First-principles data

Task: estimate the DFT-PBE result for VNbO4 [Pc, No. 7].
Answer: theoretical VBM–CBM gap 0.00 eV

Q: What does PBE+D3(BJ) give for CaAsTe3 [R-3] (remark: without LO-TO splitting)?
A: The highest-frequency Γ mode without LO–TO splitting is 241 cm^-1.

Task: estimate the DFT-PBEsol result for MgZnO2 [R3m, No. 160] (at a pressure of 8 GPa).
Answer: volumetric change -5.232 %

Task: estimate the HSEsol result for WMoS4 [P-6m2] (+2.25% biaxial strain in the (0001) plane, other dimensions held).
Answer: theoretical VBM–CBM gap 1.06 eV
Experiment gives unstrained WMoS4 (alloy, P63/mmc) a band gap of 1.4 eV (photoluminescence at ambient conditions).

Task: estimate the r2SCAN+D3(BJ) result for TeO2 [P4_2/mnm, No. 136].
Answer: second-order elastic constant C44 47.85 GPa and ν_VRH 0.365
In experiments on TeO2 (P41212), the Poisson's ratio is 0.33.

Q: What does DFT (LDA) give for Sn2Sb2O5 [P-3m1, No. 164]?
A: The heat of formation is -0.92 eV/atom.

Q: What does Stillinger-Weber (force field) give for CdHgSe2 [P-4m2, No. 115]?
A: The shear modulus (VRH average) is 24.59 GPa, the isotropic Young's modulus in the Voigt–Reuss–Hill (VRH) scheme is 63.81 GPa, the second-order elastic constant C11 is 88.15 GPa, the second-order elastic constant C12 is 29.78 GPa, the second-order elastic constant C13 is 39.71 GPa and the second-order elastic constant C33 is 78.24 GPa.

Task: estimate the GFN1-xTB (tight binding) result for GeSi7 [P-4m2, No. 115] (biaxially strained by -1% in the (001) plane) (remark: doubtful: the gap is so narrow that the bands may be inverted).
Answer: direction-averaged hole mass mh (harmonic mean) 0.280 m₀

Q: What does DFT-PBEsol give for PtS [P42/mmc]?
A: The average volume per atom is 18.3 Å^3/atom.
As measured, it has a volume of 18.36 Å³/atom (diffraction).

Q: What does DFT (LDA) give for TaWS4 [P-6m2, No. 187]?
A: The mean density of states in a window of roughly ±0.2 eV centred on EF is 0.381 states/eV per atom.

Task: estimate the DFT-PBEsol result for VOTe [Cmmm].
Answer: mean density of states in a window of roughly ±0.2 eV centred on EF 0.695 states/eV per atom, DOS spin polarization near EF 72.45 % and largest single-site spin moment (m_max) 1.723 μ_B

Q: What does DFT-PBEsol give for Ga2PSb [P3m1, No. 156]?
A: The average volume per atom is 24.1 Å^3/atom.

Q: What does WC give for CuSn3 [P6_3/mmc, No. 194]?
A: The mean density of states in a window of roughly ±0.2 eV centred on EF is 0.573 states/eV per atom.

Q: What does DFT-PBE give for InGaAl2N4 [Pmm2]?
A: The a is 3.410 angstrom, the b-axis lattice constant is 4.621 angstrom, the unit-cell parameter c is 5.968 angstrom, the volumetric mass density is 5.201 g/cc and the mean distance to the closest neighbouring atom is 1.930 angstrom.

Task: estimate the PET-OMat-S (machine-learned potential) result for W3Re [P4/mmm, No. 123].
Answer: second-order elastic constant C44 145.3 GPa, ν_VRH 0.304, longitudinal wave speed cL in a polycrystal 5.016 km/s, speed of sound (shear waves, polycrystal) 2.664 km/s and Debye temperature ΘD from the average sound velocity 352.5 K
Measurements on W0.75Re0.25 (alloy, A2 (bcc), Im-3m) find a Debye temperature of 351 K (calorimetric, low-temperature limit).

Q: What does DFT-PBEsol give for AlBAs2 [I2_12_12_1, No. 24] (-1% axial strain in the [001] direction)?
A: The theoretical VBM–CBM gap is 0.69 eV.